Computed values

With vdW-DF, we obtain for AuLaSn [P6$_{3}$mc, no. 186] (+2% biaxial strain in the (0001) plane, other dimensions held) a theoretical band-gap energy of 0.00 eV.
Calculations on Cd$_{3}$CoNi$_{2}$ [P4/mmm, no. 123] (on the lattice of CoNi2Ga3) with LAK yield a theoretical band-gap energy of 0.00 eV.
With vdW-DF3-opt2, we obtain for bismuth phosphate (BiPO$_{4}$) [Cmcm, no. 63] a theoretical band-gap energy of 3.85 eV. When BiPO4 (P21/c) is measured, the optical gap is 3.8 eV (from a Tauc plot for an indirect gap, at an unstated temperature, by diffuse reflectance, on a powder).
With DFT-LDA, we obtain for Co$_{2}$Ge$_{2}$Si [P$\bar{3}$m1, no. 164] a theoretical band-gap energy of 0.00 eV.
Calculations on Sn4SSeTe2 [Pmm2] with DFT-LDA yield a theoretical band-gap energy of 0.00 eV.
Calculations on Mg$_{3}$S$_{4}$Zn [R$\bar{3}$m, no. 166] (on the lattice of Mg3ZnSe4) with HSE06 hybrid DFT yield a theoretical band-gap energy of 2.49 eV.
Calculations on CaFH$_{3}$K$_{2}$ [Immm, no. 71] (+1% biaxial strain in the (001) plane) with HSE06 hybrid DFT yield a theoretical band-gap energy of 4.42 eV.
Calculations on AuMgSe$_{4}$Zn$_{2}$ [I$\bar{4}$2m, no. 121] (+1.2% biaxial strain in the (001) plane) with r2SCAN meta-GGA yield a theoretical band-gap energy of 0.00 eV.